Computed values

Calculations on 1T-NbS₂ (P-3m1) with r2SCAN+rVV10 yield a spin polarisation of the current, negative for the minority spin of 0.00 %, a root-mean-square Fermi velocity of 4.77 10⁵ m/s, a lowest plasma frequency of any direction of 2.03 eV, a resistivity times mean free path of 12.6 10⁻¹⁶ Ω m², a resistivity times mean free path, along the best axis of 9.1 10⁻¹⁶ Ω m² and a resistivity times mean free path, along the worst axis of 51.6 10⁻¹⁶ Ω m².

With DFT (r2SCAN), we obtain for Gd₃O₃N (I4₁32) a largest atomic moment of 6.84 μB, a magnetisation of 0.00 T and a lead of parallel spins over the best other order of -5 meV per magnetic atom.

With DFT (r2SCAN), we obtain for CeZr₂GeO₈ (I-42m) a net moment of 0.00 μB/atom.

Calculations on Bi₈Zr₃Ti₅O₂₈ (P1) with r2SCAN, on the structure from r2SCANh yield an electronic permittivity in r2SCAN of 5.76.

Calculations on the (111) face of Fe₂Sn₃Sb (Fmm2) with DFT (r2SCAN) yield a surface energy of 0.62 J/m2.

Calculations on Na₃AgTe₂ (Ibam) with hybrid DFT (HSE06) yield a theoretical band gap of 2.88 eV.

With hybrid DFT (HSE06), we obtain for Ca3HfSi2O9 (P21/c) a theoretical least direct gap of 6.61 eV.

Calculations on the (120) face of Ir₄Ga₅P (Pna2₁) with DFT (PBEsol) yield a surface energy of 1.61 J/m2.

Calculations on Sc2RuN (I4mm) with DFT (r2SCAN) (remark: the magnetic order is undecided) yield a largest atomic moment of 0.17 μB, a magnetisation of 0.04 T, a size of the spin polarisation at Fermi level of 32 % and a lead of parallel spins over the best other order of 0.0 meV per magnetic atom.

Calculations on NaTlGa2Te3 (C2/m) with r2SCAN+rVV10 yield an energy of formation of -0.55 eV/atom.

With r2SCAN with independent particles and HSE06's gap, where absorption reaches 1 per μm, we obtain for SrCa(O₂)₂ (C2/m) (gap: HSE06, wavelength: 589, thickness: 500) a photon energy at which absorption reaches 1 per μm of 5.05 eV.

With DFT (r2SCAN), we obtain for CaTa₂O₆ (P-31m) a volume of 13.3 Å³/atom. Measurements on CaTa2O6 (Pnma) find a volume of 12.41 Å³/atom (diffraction).